Simulation summary

r2SCAN gives orthorhombic B2RbTa8Te8 (Pmn2_1) a theoretical density of 7.94 g/cc, a formation energy ΔE_cp relative to the most competing phases of -21 meV/atom, a cohesive energy (E_coh) of 5.61 eV/atom and a density of states at the Fermi level of 0.45 per eV per atom. r2SCAN+rVV10 gives tetragonal AgBBeCdS4 (I-4) a theoretical density of 4.41 g/cc and a cohesive energy (E_coh) of 4.03 eV/atom. r2SCAN predicts that cubic Al2Ga3O12Y3 (Ia-3d) has a formation enthalpy of -3.1 eV/atom. PBEsol predicts that KSc3O4 (R-3m) has a theoretical density of 4.10 g/cc, a formation energy ΔE_cp relative to the most competing phases of 104 meV/atom and a density of states at the Fermi level of 0.28 per eV per atom. r2SCAN predicts that rhombohedral LiMgNaSbSe4Tl (R3m) has a modulus of rigidity of 18 GPa and a Young's modulus (Y) of 46 GPa. r2SCANh gives triclinic As16Ba15GdKSr7 (P1) a magnetization M of 0.2 μB per atom. As measured, C (diamond, Fd-3m) has a bulk modulus of 443 GPa. r2SCAN+rVV10 gives rhombohedral C60 polymer (C) a bulk modulus B of 56 GPa. r2SCAN+U predicts that a neutral O vacancy defect in cubic Lu2Ni2O7 (Fd-3m) has a vacancy formation energy of the most electronegative element of 1.13 eV and a total magnetic moment difference (cell with one vacancy minus perfect cell) of 0.00 Bohr magnetons. r2SCAN+rVV10 predicts that triclinic F2Mg3N2O2Se6Y6 (P-1) has a formation enthalpy of -2.6 eV/atom. r2SCAN gives trigonal Ir2P2Sr (P3_221) a bulk modulus B of 143 GPa. r2SCAN+rVV10 predicts that orthorhombic Na5SbSe8W (Pnc2) has a theoretical density of 4.30 g/cc, a formation energy ΔE_cp relative to the most competing phases of 34 meV/atom and a cohesive energy (E_coh) of 3.38 eV/atom. r2SCAN+rVV10 predicts that orthorhombic CsRu4S2Ta8 (Cmcm) has a theoretical density of 11.21 g/cc, a formation energy ΔE_cp relative to the most competing phases of 187 meV/atom, a cohesive energy (E_coh) of 7.15 eV/atom and a density of states at the Fermi level of 0.72 per eV per atom. r2SCAN gives BaCo2(AsO4)2 (R-3) a bulk modulus B of 67 GPa. r2SCAN predicts that the orthorhombic AlCuPt3(151) surface (Cmcm) has a surface energy γ of 1.7 J m-2. r2SCAN gives orthorhombic S4Ta6Tl (Pmc2_1) a formation enthalpy of -0.8 eV/atom. RPA on RPBE's orbitals, for r2SCAN+rVV10's lowest face predicts that Ti3TaN4 (Pm-3m) has a RPA surface energy of 1.78 J m-2.